DFT results

We ran PBE0 on Lu2S3 (R-3c) and found that its V/N is 23.9 Å^3/atom. When hcp Pd is calculated with DFT (r2SCAN), the V/N is 15.0 Å^3/atom. Experiment gives Pd (Fm-3m) a volume of 14.71 Å³/atom (diffraction). We ran DFT (r2SCAN) on ScHfN$_{2}$ (P6$_{3}$/mmc) and found that its V/N is 11.4 Å^3/atom. When spinel Co$_{3}$S$_{4}$ is calculated with r²SCAN+rVV10, the V/N is 14.9 Å^3/atom. In experiments on Co3S4 (Fd-3m), the volume is 14.84 Å³/atom (diffraction).